DFT results

- Cd₂As₂O₇ in Fd3̄m: PBEsol density 6.781 g/cm³, mean distance to the nearest neighbour 1.943 Å, lattice constant a 9.842 Å, mean distance from the As site to its 6 nearest neighbours 1.873 Å
- BAl6PAs6 in Imm2: PET-MAD-S 1.6 (machine-learned potential) bulk modulus 75 GPa
- BN in P6̄m2: GFN1-xTB (tight binding) volume 9.3 Å³ per atom [lab value: BN (F-43m): volume = 5.91 Å³/atom (diffraction)]
- Heusler TiFe₂Sn in Fm3̄m, -2.4% biaxial strain in the (001) plane: PBEsol density of states within about 0.2 eV of the Fermi level 0.286 states/eV per atom, mean Fermi velocity 1.680 10⁵ m/s, energy relative to the unstrained cell 20.68 meV/atom, mean in-plane stress, positive in tension -9.975 GPa
- ScInO₃ in Cc, on the lattice of ScBiO3: PBEsol mean distance to the nearest neighbour 2.116 Å, mean distance from the In site to its 4 nearest neighbours 2.204 Å
- NbMo2ReS8 in P3m1, +3% biaxial strain in the (0001) plane: rev-vdW-DF2 volume 19.0 Å³ per atom
- PbRe2O6 in R-3m, +2.4% uniaxial strain along [0001]: PBE (remark: doubtful) density of states within about 0.4 eV of the Fermi level 0.412 states/eV per atom, energy relative to the unstrained cell 9.064 meV/atom
- Ni₃Si in Pm3̄m, at 5 GPa: r²SCAN calculated band gap 0.00 eV [lab value: Ni3Si (Pm-3m) at ambient pressure: band gap = 0 eV (metallic, no gap)]
- β-Si₃N₄: non-SCC DFTB (tight binding) volume 10.5 Å³ per atom [lab value: volume = 10.39 Å³/atom (150 K, diffraction)]
- Li₂Ag₄S₃ in P3̄m1: LDA formation energy -0.37 eV per atom
- TmDy2Mn2Si3 in Cmcm: PBE formation energy -0.63 eV per atom
- SnGe₂SiO₈ in C2/m: PBEsol formation energy -1.99 eV per atom